compound & symmetry & case & method & remark & result & experiment \\
\hline
Ga$_2$CaSi$_2$ & P6$_3$/mmc & - & PET-OMAD-S (machine-learned potential) & - & softest optical mode frequency at q = 0 (negative if unstable) 47.57 cm^-1 & - \\
Pt$_3$Ni$_2$Co$_4$ & C2/m & - & PET-OMat-S (machine-learned potential) & - & formation energy from the elements 0.0 eV atom⁻¹ & - \\
pyrite-type SnO2 & Pa-3 & - & PET-OMAD-S (machine-learned potential) & without LO-TO splitting & top zone-centre optical mode 625 cm^-1 & SnO2 (rutile, P42/mnm): highest zone-centre phonon 779.2 cm⁻¹ (powder, Raman) \\
W$_3$TeSe$_8$ & R-3m & - & rVV10 & - & mean density of states in a window of roughly ±0.4 eV centred on E$_F$ 0.802 states/eV per atom; G$_{Hill}$ 13.70 GPa; isotropic Young's modulus in the Voigt–Reuss–Hill (VRH) scheme 36.24 GPa; elastic stiffness c11 67.66 GPa; elastic stiffness c12 34.49 GPa; elastic stiffness c13 15.25 GPa & - \\
Zn$_2$Ag$_2$Sr & I4/mmm & - & PBEsol+D3 & - & mean density of states in a window of roughly ±0.2 eV centred on E$_F$ 0.462 states/eV per atom & - \\
NaKRbP & P6$_3$mc & - & PBEsol & - & theoretical band gap 0.3 eV & - \\
InAlLa$_2$Sr$_4$O$_2$ & I4/mmm & using the Ca$_4$La$_2$AlInO$_2$ cell parameters & r²SCAN & - & mean distance to the closest neighbouring atom 2.651 Å; Sr-site bond length averaged over the 2 nearest neighbours 2.428 Å & - \\
Li2MgZrSe4 & P2/m & - & PBEsol & - & formation energy from the elements -1.3 eV atom⁻¹ & - \\
GaMn$_3$Hf$_2$ & R-3m & -0.5% biaxial strain parallel to (0001) & PET-OMat-S (machine-learned potential) & without LO-TO splitting & top zone-centre optical mode 337 cm^-1 & - \\
AlZr$_5$C$_2$ & P-6m2 & - & PBEsol & - & formation energy from the elements -0.6 eV atom⁻¹ & - \\
Mg$_2$SrCs$_2$S$_4$ & C2/m & - & PBEsol & without LO-TO splitting & top zone-centre optical mode 385 cm^-1 & - \\
Al$_2$PtBa & R-3m & - & r²SCAN-L & - & formation energy from the elements -0.8 eV atom⁻¹ & - \\
PtCr$_5$ & Cmmm & - & r²SCAN & doubtful & theoretical band gap 0.0 eV & - \\
Gd6Ga2CO & Fm-3m & - & HSE06 & - & mean atomic volume 23 Å³/atom & - \\
In$_2$Zr$_2$Sc$_4$ON & I4/mmm & - & PET-OMat-S (machine-learned potential) & without LO-TO splitting & top zone-centre optical mode 505 cm^-1 & - \\
ordered InAs$_{0.8}$Sb$_{0.2}$ & R3m & under uniaxial strain of -1.5% in the [11-20] direction & r²SCAN & - & c 53.88 Å; D$_{calc}$ 5.580 g/cm³; mean distance to the closest neighbouring atom 2.657 Å; minimum first-shell coordination distance d$_{min}$ of In 2.634 Å; maximum first-shell bond length around indium 2.830 Å; mean strain normal to the load axis 0.427 % & - \\